Computed values

Calculations on YSb<sub>3</sub>O<sub>9</sub> [P2<sub>1</sub>/m] with r2SCAN yield a theoretical band gap of 2.34 eV. With G0W0 with spin-orbit coupling, we obtain for AsN<sub>9</sub> [P2<sub>1</sub>/c] a theoretical band gap of 5.79 eV. Calculations on AgHg<sub>2</sub>InSe<sub>4</sub> [Cm] with HSEsol yield a theoretical band gap of 0.14 eV. With DD-r2SCANH, we obtain for K<sub>2</sub>TiSi<sub>3</sub>O<sub>9</sub> [P6<sub>3</sub>/m] a theoretical band gap of 7.14 eV. Calculations on NiCuAl [Cmcm] with r2SCAN yield a theoretical band gap of 0.00 eV. With r2SCAN+rVV10, we obtain for inverse spinel Zn<sub>2</sub>SnO<sub>4</sub> [P4<sub>1</sub>22] a theoretical band gap of 2.00 eV. Calculations on Al<sub>5</sub>O<sub>7</sub>(OH) [P6<sub>3</sub>mc] with HSE06 yield a theoretical band gap of 6.95 eV. With HSE06, we obtain for tetragonal Ag2HgSnTe4 [I-42m] a theoretical band gap of 0.27 eV. Calculations on Ta<sub>3</sub>Ga<sub>2</sub> [P4/mbm] with r2SCAN+rVV10 yield a theoretical band gap of 0.00 eV. Calculations on LaCuSn<sub>2</sub> [P4/nmm] with HSE06 yield a theoretical band gap of 0.00 eV. With an optimally tuned hybrid with spin-orbit coupling, we obtain for BaWN<sub>3</sub> [P2<sub>1</sub>/c] a theoretical band gap of 2.25 eV. With HSE06, we obtain for Ag2HgSnTe2S2 [C2] a theoretical band gap of 0.83 eV. Calculations on NaSr<sub>3</sub>NbO<sub>6</sub> [R-3c] with HSE06 yield a theoretical band gap of 4.95 eV. Calculations on Ba<sub>2</sub>Hf<sub>7</sub>O<sub>16</sub> [R-3] with HSE06 yield a theoretical band gap of 5.71 eV. With G0W0 with spin-orbit coupling, we obtain for Zn<sub>3</sub>Ta<sub>2</sub>O<sub>8</sub> [C2/c] a theoretical band gap of 5.87 eV. Experiment gives Zn3Ta2O8 (C2/c) a band gap of 4.5 eV (powder, UV-Vis diffuse reflectance). With HSE06, we obtain for MgZrO<sub>3</sub> [R-3] a theoretical band gap of 6.31 eV. With r2SCAN, we obtain for Y3ZrO6 [P21/m] a theoretical band gap of 0.82 eV. Calculations on Sr<sub>3</sub>Si<sub>2</sub>As<sub>4</sub> [C2/c] with an optimally tuned hybrid with spin-orbit coupling yield a theoretical band gap of 1.70 eV. Calculations on Lu3TaO7 [C2221] with HSE06 yield a theoretical band gap of 5.05 eV. Calculations on ZnAlPSe [R3m] with DD-RSH-CAM with spin-orbit coupling yield a theoretical band gap of 3.12 eV. With evGW0, we obtain for Ag24S8BrF7 [R3] a theoretical band gap of 1.73 eV. Calculations on ScSbS<sub>3</sub> [P2<sub>1</sub>/m] with r2SCAN+rVV10 yield a theoretical band gap of 0.89 eV. With HSE06, we obtain for chalcopyrite CuInS<sub>2</sub> a theoretical band gap of 1.19 eV. As measured, it has a band gap of 1.5 eV (tetragonal, direct). Calculations on K<sub>2</sub>GeAs<sub>2</sub> [Ibam] with r2SCAN yield a theoretical band gap of 1.13 eV. Calculations on HfTi<sub>2</sub>C<sub>3</sub> [P-3m1] with r2SCAN yield a theoretical band gap of 0.00 eV. With HSE06, we obtain for Al7BN8 [Cm] a theoretical band gap of 5.09 eV. Calculations on ZnMnSn2O6 [R3] with r2SCAN yield a theoretical band gap of 0.61 eV. Calculations on BaAl<sub>2</sub>Te<sub>4</sub> [P4/nbm] with HSE06 yield a theoretical band gap of 2.26 eV. With G0W0 with spin-orbit coupling, we obtain for As<sub>16</sub>S<sub>17</sub> [P2] a theoretical band gap of 2.89 eV. Calculations on Sc2TeSe2 [Immm] with HSE06+D3 yield a theoretical band gap of 1.08 eV. Calculations on HfW2O8 [C2/c] (start: r²SCAN) with GW (G₀W₀@r2SCAN) yield a theoretical band gap of 5.69 eV. Calculations on La<sub>3</sub>BiO<sub>6</sub> [Ibca] with r2SCAN yield a theoretical band gap of 3.32 eV.